PuRh2 (Fd-3m): calculated and measured properties

Formation energy
- calculated, r2SCAN: -0.625 eV/atom
- calculated, PBEsol: -0.598 eV/atom
- calculated, SOGGA: -0.559 eV/atom
- calculated, PET-OMat-S (machine-learned potential): -0.501 eV/atom
- experiment: -180 kJ/mol, or -0.62 eV/atom (formation enthalpy, 298 K, Knudsen effusion mass spectrometry)

Band gap
- calculated, HSE06: 0.00 eV
- calculated, HSEsol: 0.00 eV
- calculated, PBEsol+SOC: 0.00 eV
- calculated, PBEsol: 0.00 eV
- calculated, optB86b-vdW: 0.00 eV
- calculated, SOGGA: 0.00 eV
- calculated, r2SCAN: 0.00 eV
- experiment: 0 eV (MgCu2 type, a metal, no gap)

Volume
- calculated, PBEsol: 16.95 Å³/atom
- calculated, SOGGA: 16.67 Å³/atom
- calculated, PET-OMat-S (machine-learned potential): 17.45 Å³/atom
- calculated, HSE06: 17.45 Å³/atom
- calculated, r2SCAN: 17.54 Å³/atom
- calculated, HSEsol: 16.94 Å³/atom
- experiment: 17.49 Å³/atom (diffraction)